## In3AlP4 in I-42m
r2SCAN+rVV10 results
atomic volume: 24.1 A^3/atom

## Au₂ZrAl intermetallic in Fm3̄m
r²SCAN results
atomic volume: 18.1 A^3/atom

## Ba3Ga2O5F2 in I4/mmm
r²SCAN results
atomic volume: 14.7 A^3/atom

## magnesium vanadium oxide (MgVO₃) in Cmcm
r2SCAN+U results
atomic volume: 13.9 A^3/atom
experimental value: MgVO3 (Cmmm): volume 13.88 Å³/atom (diffraction)

## Heusler AlNbCo₂
r2SCAN+rVV10 results
atomic volume: 13.0 A^3/atom

## As2Se5 in Fdd2
r2SCAN+rVV10 results
atomic volume: 30.6 A^3/atom

## silver cadmium indium sulfide (AgCdInS₃) in Cc
r2SCAN+rVV10 results
atomic volume: 24.6 A^3/atom

## ThNi2 in P6/mmm
r²SCAN results
atomic volume: 18.1 A^3/atom
experimental value: volume 17.50 Å³/atom (diffraction)

## strontium nitride (Sr₃N₂) in P3̄m1
r²SCAN results
atomic volume: 25.1 A^3/atom

## pyrochlore Mo₂Gd₂O₇
r²SCAN results
atomic volume: 12.6 A^3/atom

## strontium calcium oxide (SrCa₄O₅) in R3̄m
r²SCAN results
atomic volume: 14.4 A^3/atom

## lanthanum molybdenum oxide (La₂MoO₆) in I4̄2m
PBE0 results
atomic volume: 16.5 A^3/atom
experimental value: volume 14.85 Å³/atom (diffraction)